[PW91] ScInN₂ in No. 123, -3% uniaxial strain parallel to [110]: atomic volume = 12.2 A^3/atom
[PBE] Al₂AgCu in No. 187: atomic volume = 15.5 A^3/atom
[LDA] GeBi₄Te₇ in No. 164: atomic volume = 31.9 A^3/atom
[PET-OMAD-S (machine-learned potential)] CuCo₂AlO₄ in No. 12: atomic volume = 9.8 A^3/atom
[PBEsol] Au₃CuSn₄ in No. 51: atomic volume = 21.5 A^3/atom
[MACE-MPA-0 (machine-learned potential)] Hf₂N₂O in No. 11: atomic volume = 12.5 A^3/atom
[LDA] Ta₂Nb₄C₃N₃ in No. 156: atomic volume = 10.7 A^3/atom
[PET-OMAD-S (machine-learned potential)] Ge₇Si in No. 156: atomic volume = 22.4 A^3/atom
[PBEsol] Sr₂Hg₄CdIn in No. 166, +1.6% uniaxial strain parallel to [1-100]: atomic volume = 25.4 A^3/atom
[PBE+U] Cr2Fe3O8 in Cmce: atomic volume = 11.4 A^3/atom
[MACE-MPA-0 (machine-learned potential)] TlBiGe₂N₄ in No. 82 (remark: doubtful: it relaxed to a cell whose proportions differ from the given one's by over 8%): atomic volume = 15.3 A^3/atom
[PBE] η2-AlCu, (100)-plane biaxial strain: -2.4%: atomic volume = 13.7 A^3/atom [experimental value: unstrained AlCu (C2/m): volume = 14.03 Å³/atom (diffraction)]
[GFN1-xTB (tight binding)] Ti₄HfCN₄ in No. 160: atomic volume = 9.5 A^3/atom
[PBEsol] iron monoantimonide in No. 63, (001)-plane biaxial strain: -2.4%: atomic volume = 16.3 A^3/atom
[PBE+D3(BJ)] CuGaBr4 in C2/m, -1% uniaxial strain along [010]: atomic volume = 24.6 A^3/atom
[PBEsol] GeSi₉C₄ in No. 8, (100)-plane biaxial strain: +0.5%: atomic volume = 14.1 A^3/atom